compound, symmetry, case, theory, result, measured
Mn2AsBr, P3m1, at 3 GPa, rVV10, unit-cell edge length a 3.827 Å; lattice constant c 6.634 Å; density 5.223 g/cc; mean nearest-neighbour (NN) spacing 2.474 Å; shortest Mn–X distance (X in the first shell) 2.426 Å; longest Mn bond length in the first coordination shell 2.751 Å, -
GaSb, I-4m2, -, r2SCAN meta-GGA, unit-cell edge length a 5.465 Å; lattice constant c 3.135 Å; density 6.793 g/cc; mean nearest-neighbour (NN) spacing 2.843 Å; shortest Ga–X distance (X in the first shell) 2.843 Å; longest Ga bond length in the first coordination shell 3.135 Å, GaSb (F-43m): density 5.62 g/cm³ (298 K)
AuCuSn₂, P-3m1, -0.75% axial strain in the [1-100] direction, GGA-PBE, unit-cell edge length a 4.285 Å; lattice constant c 5.350 Å; density 9.655 g/cc; mean nearest-neighbour (NN) spacing 2.718 Å; shortest Sn–X distance (X in the first shell) 2.761 Å; longest Sn bond length in the first coordination shell 2.879 Å, "unstrained AuCuSn2 (P-3m1): a = 4.26, c = 5.269 Å (single crystal, X-ray diffraction)"
NbMoN2, P-6m2, +2% biaxial strain in the (0001) plane, GGA-PBEsol, unit-cell edge length a 2.991 Å; lattice constant c 5.378 Å; density 8.645 g/cc; mean nearest-neighbour (NN) spacing 2.182 Å; shortest Mo–X distance (X in the first shell) 2.176 Å; longest Mo bond length in the first coordination shell 2.176 Å, -
Ge₃SO₆, Cmcm, under 1 GPa pressure, rev-vdW-DF2, unit-cell edge length a 9.767 Å; lattice parameter b 10.82 Å; lattice constant c 5.480 Å; density 3.966 g/cc; mean nearest-neighbour (NN) spacing 1.763 Å; shortest Ge–X distance (X in the first shell) 1.994 Å, -
GeSi₁₁, Cm, -, GGA-PBEsol, unit-cell edge length a 14.32 Å; lattice parameter b 3.839 Å; lattice constant c 9.189 Å; density 2.609 g/cc; mean nearest-neighbour (NN) spacing 2.351 Å; angle between the a and c axes of the conventional cell 106.0 degrees, -
InAlSb2, P3m1, -1.5% biaxial strain in the (0001) plane, GGA-PBEsol, unit-cell edge length a 4.404 Å; lattice constant c 22.08 Å; density 5.174 g/cc; mean nearest-neighbour (NN) spacing 2.693 Å; shortest Al–X distance (X in the first shell) 2.650 Å; longest Al bond length in the first coordination shell 2.683 Å, -
Pt2Si, P-62m, +2.4% biaxial strain in the (0001) plane, GGA-PBEsol, unit-cell edge length a 6.647 Å; lattice constant c 3.412 Å; density 15.96 g/cc; mean nearest-neighbour (NN) spacing 2.440 Å; shortest Pt–X distance (X in the first shell) 2.394 Å; longest Pt bond length in the first coordination shell 2.830 Å, "unstrained Pt2Si (β, Fe2P type, P-62m): a = 6.436, c = 3.569 Å, density 16.271 g/cm³ (X-ray density)"
TiTaAl4, Amm2, +1% biaxial strain in the (010) plane, GGA-PBE, unit-cell edge length a 4.042 Å; lattice parameter b 3.902 Å; lattice constant c 12.37 Å; density 5.732 g/cc; mean nearest-neighbour (NN) spacing 2.736 Å; shortest Ta–X distance (X in the first shell) 2.748 Å, -
Cr, Im-3m, -, GGA-PBEsol, unit-cell edge length a 2.816 Å; density 7.734 g/cc; mean nearest-neighbour (NN) spacing 2.439 Å; shortest Cr–X distance (X in the first shell) 2.439 Å; longest Cr bond length in the first coordination shell 2.439 Å, "a = 2.885 Å (bcc, 293 K), density 7.14 g/cm³ (288 to 293 K)"
rutile VO₂, P4₂/mnm, (001)-plane biaxial strain: +1.6%, GGA-PBEsol, unit-cell edge length a 4.612 Å; lattice constant c 2.775 Å; density 4.666 g/cc; mean nearest-neighbour (NN) spacing 1.908 Å; shortest V–X distance (X in the first shell) 1.908 Å; longest V bond length in the first coordination shell 1.951 Å, "unstrained VO2 (C4 (rutile type), P42/mnm): density 4.65 g/cm³; unstrained VO2 (rutile, P42/mnm): a = 4.54 Å (X-ray diffraction)"
PbSi₄CGe₄, Imm2, (001)-plane biaxial strain: +3%, r2SCAN meta-GGA, unit-cell edge length a 3.892 Å; lattice parameter b 4.032 Å; lattice constant c 27.11 Å; density 4.855 g/cc; mean nearest-neighbour (NN) spacing 2.343 Å; shortest C–X distance (X in the first shell) 2.114 Å, -
Gd4GeSb7, P1, -, PBE+U, unit-cell edge length a 4.179 Å; lattice parameter b 7.470 Å; lattice constant c 10.66 Å, -
MgCdZn₂S₄, P3m1, -, GGA-PBE, unit-cell edge length a 3.972 Å; lattice constant c 13.06 Å; density 3.682 g/cc; mean nearest-neighbour (NN) spacing 2.397 Å; shortest Zn–X distance (X in the first shell) 2.347 Å; longest Zn bond length in the first coordination shell 2.408 Å, -
K₄NaCl₅, I4/m, under 8 GPa pressure, GGA-PBE, unit-cell edge length a 9.059 Å; lattice constant c 5.763 Å; density 2.505 g/cc; mean nearest-neighbour (NN) spacing 2.772 Å; shortest Na–X distance (X in the first shell) 2.677 Å; longest Na bond length in the first coordination shell 2.881 Å, -
Ru₄Ir, Cm, -1.5% axial strain in the [010] direction, GGA-PBEsol, unit-cell edge length a 9.761 Å; lattice parameter b 2.659 Å; lattice constant c 10.32 Å; density 14.83 g/cc; mean nearest-neighbour (NN) spacing 2.627 Å; shortest Ir–X distance (X in the first shell) 2.631 Å, -
TiMoSTe₃, P3m1, -, rev-vdW-DF2, unit-cell edge length a 3.545 Å; lattice constant c 13.50 Å; density 6.314 g/cc; mean nearest-neighbour (NN) spacing 2.646 Å; shortest S–X distance (X in the first shell) 2.419 Å; longest S bond length in the first coordination shell 2.419 Å, -
Zn₂SSe, P-4m2, P-4m2 atomic arrangement with 67% mixed pairs, GGA-PBEsol, unit-cell edge length a 3.889 Å; lattice constant c 10.99 Å; density 4.830 g/cc; mean nearest-neighbour (NN) spacing 2.360 Å, -
SnWO₅, I4mm, under 3 GPa pressure, GGA-PBE, unit-cell edge length a 5.325 Å; lattice constant c 9.177 Å; density 4.882 g/cc; mean nearest-neighbour (NN) spacing 1.861 Å; shortest Sn–X distance (X in the first shell) 1.985 Å; longest Sn bond length in the first coordination shell 2.001 Å, -
Al2AsSb, Cm, -, GGA-PBE, unit-cell edge length a 21.98 Å; lattice parameter b 4.230 Å; lattice constant c 7.331 Å; density 3.890 g/cc; mean nearest-neighbour (NN) spacing 2.540 Å, -
Mg4TeSe3, R3m, -3% biaxial strain in the (0001) plane, GGA-PBE, unit-cell edge length a 4.197 Å; lattice constant c 43.46 Å; density 3.471 g/cc; mean nearest-neighbour (NN) spacing 2.601 Å; shortest Se–X distance (X in the first shell) 2.584 Å; longest Se bond length in the first coordination shell 2.590 Å, -
As₄P₃I₃, -, freestanding sheet, GGA-PBE, unit-cell edge length a 3.833 Å; lattice parameter b 9.021 Å; mean nearest-neighbour (NN) spacing 2.541 Å; distance between the outermost atomic planes 6.130 Å; shortest P–X distance (X in the first shell) 2.298 Å; longest P bond length in the first coordination shell 2.616 Å, -
t-HfO₂, -, +1% axial strain in the [001] direction, GGA-PBEsol, unit-cell edge length a 3.561 Å; lattice constant c 5.196 Å; density 10.61 g/cc; mean nearest-neighbour (NN) spacing 2.063 Å; shortest Hf–X distance (X in the first shell) 2.063 Å; longest Hf bond length in the first coordination shell 2.365 Å, unstrained HfO2 (phase not stated): density 10.108 g/cm³ (X-ray diffraction)
GeCSi₆, Pm, (001)-plane biaxial strain: -1.5%, GGA-PBE, unit-cell edge length a 6.009 Å; lattice parameter b 3.608 Å; lattice constant c 6.498 Å; density 2.984 g/cc; mean nearest-neighbour (NN) spacing 2.150 Å; shortest Ge–X distance (X in the first shell) 2.078 Å, -
21R-SiC, R3m, -0.75% axial strain in the [0001] direction, GGA-PBEsol, unit-cell edge length a 3.083 Å; lattice constant c 52.50 Å; density 3.236 g/cc; mean nearest-neighbour (NN) spacing 1.881 Å; shortest C–X distance (X in the first shell) 1.879 Å; longest C bond length in the first coordination shell 1.886 Å, "unstrained SiC (21R, R3m): a = 3.073, c = 52.78 Å; unstrained SiC (phase not stated): density 3.21 g/cm³ (platelets)"
CoNi₃Si₈, C2/m, (100)-plane biaxial strain: +1%, GGA-PBEsol, unit-cell edge length a 12.49 Å; lattice parameter b 3.831 Å; lattice constant c 6.611 Å; density 4.904 g/cc; mean nearest-neighbour (NN) spacing 2.308 Å; shortest Ni–X distance (X in the first shell) 2.301 Å, -
scheelite-type CaMoO4, I41/a, -1.5% biaxial strain in the (001) plane, r2SCAN meta-GGA, unit-cell edge length a 5.148 Å; lattice constant c 11.52 Å; density 4.353 g/cc; mean nearest-neighbour (NN) spacing 1.881 Å; shortest O–X distance (X in the first shell) 1.774 Å; longest O bond length in the first coordination shell 1.774 Å, "unstrained CaMoO4 (powellite, tetragonal, I41/a): density 4.256 g/cm³ (X-ray); unstrained CaMoO4 (scheelite, I41/a): a = 5.226, c = 11.43 Å (298 K, X-ray diffraction)"
CdSn2ZnO4, P4mm, -, PBE+D3(BJ), unit-cell edge length a 3.991 Å; lattice constant c 16.25 Å; density 6.147 g/cc; mean nearest-neighbour (NN) spacing 2.173 Å; shortest Cd–X distance (X in the first shell) 2.177 Å; longest Cd bond length in the first coordination shell 2.185 Å, -
ScYAl₂O₆, P4/mmm, under 20 GPa pressure, GGA-PBEsol, unit-cell edge length a 3.555 Å; lattice constant c 7.105 Å; density 5.250 g/cc; mean nearest-neighbour (NN) spacing 1.918 Å; average distance from the Sc site to its 12 nearest neighbors 2.498 Å, -
GdCoAgB₂, I-4m2, -, GGA-PBEsol, unit-cell edge length a 3.713 Å; lattice constant c 9.083 Å; density 9.166 g/cc; mean nearest-neighbour (NN) spacing 2.186 Å; shortest Ag–X distance (X in the first shell) 2.319 Å; longest Ag bond length in the first coordination shell 2.319 Å, -
GeSi5, P3m1, -, GGA-PBEsol, unit-cell edge length a 3.868 Å; lattice constant c 9.468 Å; density 2.884 g/cc; mean nearest-neighbour (NN) spacing 2.358 Å; shortest Ge–X distance (X in the first shell) 2.379 Å; longest Ge bond length in the first coordination shell 2.400 Å, -
HfTi₃N₄, C2/m, -, r2SCAN meta-GGA, unit-cell edge length a 10.10 Å; lattice parameter b 3.056 Å; lattice constant c 5.313 Å; density 7.778 g/cc; mean nearest-neighbour (NN) spacing 2.119 Å; angle between the a and c axes of the conventional cell 99.87 degrees, -